With SevenNet-l3i5 (machine-learned potential), we obtain for TiHfCN [P3m1] an elastic tensor component C$_{44}$ of 94.40 GPa, a Poisson's ratio ν$_H$ in the Hill approximation of 0.285, a polycrystalline longitudinal elastic wave velocity v$_l$ of 6.650 km/s, a v$_t$ (polycrystal) of 3.648 km/s and a Debye temperature Θ$_D$ from the average sound velocity of 541.0 K. As measured, TiHfCN (alloy, Fm-3m) has a Poisson's ratio of 0.21 (sound velocity). Calculations on ZnO [F-43m] with PBEsol yield an elastic tensor component C$_{44}$ of 63.00 GPa, a Poisson's ratio ν$_H$ in the Hill approximation of 0.379, a polycrystalline longitudinal elastic wave velocity v$_l$ of 5.887 km/s, a v$_t$ (polycrystal) of 2.603 km/s and a Debye temperature Θ$_D$ from the average sound velocity of 384.4 K. In the lab, ZnO (P63mc) shows a Poisson's ratio of 0.36 (polycrystal, 298 K) and a transverse speed of sound of 2.72 km/s. In the lab, ZnO (wurtzite, P63mc) shows a Debye temperature of 415.8 K (single crystal, 293 K, from elastic constants, ultrasonic pulse). In the lab, ZnO (zincite, P63mc) shows a longitudinal speed of sound of 6.4 km/s. Calculations on ZnBeS$_2$ [P-4m2] with PET-OMat-S (machine-learned potential) yield an elastic tensor component C$_{44}$ of 58.33 GPa, a Poisson's ratio ν$_H$ in the Hill approximation of 0.261, a polycrystalline longitudinal elastic wave velocity v$_l$ of 6.480 km/s, a v$_t$ (polycrystal) of 3.687 km/s and a Debye temperature Θ$_D$ from the average sound velocity of 472.7 K. With PET-OMAD-S (machine-learned potential), we obtain for AlB2-type TiB2 [P6/mmm] (at 7.5 GPa) an elastic tensor component C$_{44}$ of 261.3 GPa, a Poisson's ratio ν$_H$ in the Hill approximation of 0.129, a polycrystalline longitudinal elastic wave velocity v$_l$ of 11.53 km/s, a v$_t$ (polycrystal) of 7.525 km/s and a Debye temperature Θ$_D$ from the average sound velocity of 1221 K. Measurements on TiB2 (P6/mmm) at ambient pressure find a C44 of 260 GPa (single crystal, dynamic resonance), a Poisson's ratio of 0.11 (298 K), a longitudinal speed of sound of 10.9 km/s (ceramic, density 4.48 g/cm3), a transverse speed of sound of 7000 m/s (ceramic) and a Debye temperature of 1010 K. Calculations on hcp Re (pressure: 8 GPa) with PET-OMAD-S (machine-learned potential) yield an elastic tensor component C$_{44}$ of 145.9 GPa, a Poisson's ratio ν$_H$ in the Hill approximation of 0.322, a polycrystalline longitudinal elastic wave velocity v$_l$ of 5.071 km/s, a v$_t$ (polycrystal) of 2.598 km/s and a Debye temperature Θ$_D$ from the average sound velocity of 357.6 K. Experiment gives Re (P63/mmc) at ambient pressure a longitudinal speed of sound of 5.36 km/s (298 K), a transverse speed of sound of 2.89 km/s (polycrystal) and a Debye temperature of 430 K (compiled low-temperature limit). Experiment gives Re (hcp, P63/mmc) at ambient pressure a C44 of 168.5 GPa (single crystal, lowest temperature with data) and a Poisson's ratio of 0.26. With PET-OMAD-S (machine-learned potential), we obtain for ZrVN2 [R-3m] an elastic tensor component C$_{44}$ of 181.8 GPa, a Poisson's ratio ν$_H$ in the Hill approximation of 0.292, a polycrystalline longitudinal elastic wave velocity v$_l$ of 7.966 km/s, a v$_t$ (polycrystal) of 4.321 km/s and a Debye temperature Θ$_D$ from the average sound velocity of 664.6 K. With SevenNet-l3i5 (machine-learned potential), we obtain for NbTaC [P3m1] an elastic tensor component C$_{44}$ of 75.73 GPa, a Poisson's ratio ν$_H$ in the Hill approximation of 0.332, a polycrystalline longitudinal elastic wave velocity v$_l$ of 5.638 km/s, a v$_t$ (polycrystal) of 2.830 km/s and a Debye temperature Θ$_D$ from the average sound velocity of 390.3 K. Calculations on BiNaSe$_2$ [R-3m] with PET-OMAD-S (machine-learned potential) yield an elastic tensor component C$_{44}$ of 24.02 GPa, a Poisson's ratio ν$_H$ in the Hill approximation of 0.251, a polycrystalline longitudinal elastic wave velocity v$_l$ of 3.240 km/s, a v$_t$ (polycrystal) of 1.867 km/s and a Debye temperature Θ$_D$ from the average sound velocity of 207.3 K. With PBEsol, we obtain for RbN$_2$ [I4/mmm] (in the unit cell of RbO$_2$) an elastic tensor component C$_{44}$ of 4.44 GPa, a direction-averaged Drude plasma frequency of 3.780 eV, a bare in-plane plasma frequency ω$_p$,ab of 3.305 eV, an unscreened plasma frequency along c of 4.586 eV, an orientation-averaged ρλ product of 15.42 10⁻¹⁶ Ω m² and an in-plane ρ$_0$ × λ (⊥ c) of 20.18 10⁻¹⁶ Ω m². Calculations on L12 AgPt3 [Pm-3m] with PBEsol yield an elastic tensor component C$_{44}$ of 98.83 GPa, a Poisson's ratio ν$_H$ in the Hill approximation of 0.359, a polycrystalline longitudinal elastic wave velocity v$_l$ of 4.254 km/s, a v$_t$ (polycrystal) of 1.993 km/s and a Debye temperature Θ$_D$ from the average sound velocity of 269.3 K. With PBEsol, we obtain for B2 YAu [Pm-3m] an elastic tensor component C$_{44}$ of 37.91 GPa, a Poisson's ratio ν$_H$ in the Hill approximation of 0.341, a polycrystalline longitudinal elastic wave velocity v$_l$ of 3.656 km/s, a v$_t$ (polycrystal) of 1.795 km/s and a Debye temperature Θ$_D$ from the average sound velocity of 213.2 K. Calculations on BeK$_4$P$_2$ [R-3m] with PET-OMAD-S (machine-learned potential) yield an elastic tensor component C$_{44}$ of 2.37 GPa, a Poisson's ratio ν$_H$ in the Hill approximation of 0.347, a polycrystalline longitudinal elastic wave velocity v$_l$ of 3.890 km/s, a v$_t$ (polycrystal) of 1.883 km/s and a Debye temperature Θ$_D$ from the average sound velocity of 200.0 K. Calculations on Mo with PBEsol yield an elastic tensor component C$_{44}$ of 109.8 GPa, a Poisson's ratio ν$_H$ in the Hill approximation of 0.301, a polycrystalline longitudinal elastic wave velocity v$_l$ of 6.599 km/s, a v$_t$ (polycrystal) of 3.523 km/s and a Debye temperature Θ$_D$ from the average sound velocity of 471.3 K. As measured, Mo (Im-3m) has a C44 of 108.9 GPa (bcc, single crystal, listed beside 0 K calculations), a Poisson's ratio of 0.32, a longitudinal speed of sound of 6.29 km/s (293 K), a transverse speed of sound of 3347 m/s, or 3.347 km/s (direct shear wave propagation) and a Debye temperature of 375 K (calorimetric, fit at T near theta/2). Calculations on B3N2As [I-4m2] with PET-OMAD-S (machine-learned potential) yield an elastic tensor component C$_{44}$ of 241.0 GPa, a Poisson's ratio ν$_H$ in the Hill approximation of 0.170, a theoretical Vickers hardness (H$_v$, empirical model) of 31.66 GPa, a polycrystalline longitudinal elastic wave velocity v$_l$ of 10.68 km/s, a v$_t$ (polycrystal) of 6.734 km/s and a Debye temperature Θ$_D$ from the average sound velocity of 1098 K. With LDA, we obtain for fluorite-type LaH2 [Fm-3m] an elastic tensor component C$_{44}$ of 47.78 GPa, a Poisson's ratio ν$_H$ in the Hill approximation of 0.298, a polycrystalline longitudinal elastic wave velocity v$_l$ of 4.569 km/s, a v$_t$ (polycrystal) of 2.453 km/s and a Debye temperature Θ$_D$ from the average sound velocity of 335.7 K. Experimentally, it has a Debye temperature of 243 K. Calculations on rock salt ZrN [Fm-3m] with LDA yield an elastic tensor component C$_{44}$ of 125.5 GPa, a Poisson's ratio ν$_H$ in the Hill approximation of 0.255, a polycrystalline longitudinal elastic wave velocity v$_l$ of 8.198 km/s, a v$_t$ (polycrystal) of 4.705 km/s and a Debye temperature Θ$_D$ from the average sound velocity of 687.6 K. In experiments on ZrN (Fm-3m), the C44 is 138 GPa (295 K, neutron scattering), the Poisson's ratio is 0.25 and the Debye temperature is 515 K (B1, calorimetric, computed per mole of metal atoms, not per mole of all atoms, low-temperature specific heat). Calculations on Al$_2$Mo$_3$TiC$_2$ [P3m1] with SevenNet-l3i5 (machine-learned potential) yield an elastic tensor component C$_{44}$ of 66.15 GPa, a Poisson's ratio ν$_H$ in the Hill approximation of 0.323, a polycrystalline longitudinal elastic wave velocity v$_l$ of 6.235 km/s, a v$_t$ (polycrystal) of 3.189 km/s and a Debye temperature Θ$_D$ from the average sound velocity of 445.4 K. Calculations on InGa3Sb4 [P-4m2] with PET-OMAD-S (machine-learned potential) yield an elastic tensor component C$_{44}$ of 31.04 GPa, a Poisson's ratio ν$_H$ in the Hill approximation of 0.281, a theoretical Vickers hardness (H$_v$, empirical model) of 3.553 GPa, a polycrystalline longitudinal elastic wave velocity v$_l$ of 3.712 km/s, a v$_t$ (polycrystal) of 2.047 km/s and a Debye temperature Θ$_D$ from the average sound velocity of 218.6 K. With PET-OMAD-S (machine-learned potential), we obtain for wurtzite AlAs an elastic tensor component C$_{44}$ of 29.52 GPa, a Poisson's ratio ν$_H$ in the Hill approximation of 0.285, a theoretical Vickers hardness (H$_v$, empirical model) of 5.333 GPa, a polycrystalline longitudinal elastic wave velocity v$_l$ of 5.636 km/s, a v$_t$ (polycrystal) of 3.091 km/s and a Debye temperature Θ$_D$ from the average sound velocity of 361.4 K. In the lab, AlAs (F-43m) shows a longitudinal speed of sound of 5.7 km/s (approximate, derived from GaAs/AlAs superlattice line frequencies with elastic model, along growth axis, Raman folded acoustic phonons). In the lab, AlAs (sphalerite, F-43m) shows a microindentation hardness of 500 kgf/mm² and a Debye temperature of 417 K. In the lab, AlAs (zincblende, F-43m) shows a Poisson's ratio of 0.3. With EAM (force field), we obtain for AlCu$_2$Pt [P-3m1] an elastic tensor component C$_{44}$ of 18.82 GPa, a Poisson's ratio ν$_H$ in the Hill approximation of 0.379, a polycrystalline longitudinal elastic wave velocity v$_l$ of 3.383 km/s, a v$_t$ (polycrystal) of 1.495 km/s and a Debye temperature Θ$_D$ from the average sound velocity of 212.5 K. Calculations on ordered Mg$_{0.5}$Hg$_{0.5}$Se$_{0.5}$Te$_{0.5}$ [R3m] with PET-OMAD-S (machine-learned potential) yield an elastic tensor component C$_{44}$ of 9.17 GPa, a Poisson's ratio ν$_H$ in the Hill approximation of 0.381, a polycrystalline longitudinal elastic wave velocity v$_l$ of 3.049 km/s, a v$_t$ (polycrystal) of 1.339 km/s and a Debye temperature Θ$_D$ from the average sound velocity of 144.0 K. With SevenNet-l3i5 (machine-learned potential), we obtain for CdScGe [P6$_3$mc] an elastic tensor component C$_{44}$ of 28.57 GPa, a Poisson's ratio ν$_H$ in the Hill approximation of 0.375, a polycrystalline longitudinal elastic wave velocity v$_l$ of 3.916 km/s, a v$_t$ (polycrystal) of 1.749 km/s and a Debye temperature Θ$_D$ from the average sound velocity of 214.8 K. Calculations on B2 BePd [Pm-3m] with PBEsol yield an elastic tensor component C$_{44}$ of 88.97 GPa, a direction-averaged Drude plasma frequency of 7.100 eV, an orientation-averaged ρλ product of 7.783 10⁻¹⁶ Ω m², a Poisson's ratio ν$_H$ in the Hill approximation of 0.334, a polycrystalline longitudinal elastic wave velocity v$_l$ of 5.740 km/s and a v$_t$ (polycrystal) of 2.866 km/s. With PBE, we obtain for B2 NiAl [Pm-3m] an elastic tensor component C$_{44}$ of 117.3 GPa, a Poisson's ratio ν$_H$ in the Hill approximation of 0.304, a polycrystalline longitudinal elastic wave velocity v$_l$ of 6.588 km/s, a v$_t$ (polycrystal) of 3.496 km/s and a Debye temperature Θ$_D$ from the average sound velocity of 506.6 K. As measured, NiAl (Pm-3m) has a C44 of 116.8 GPa (single crystal) and a Poisson's ratio of 0.307.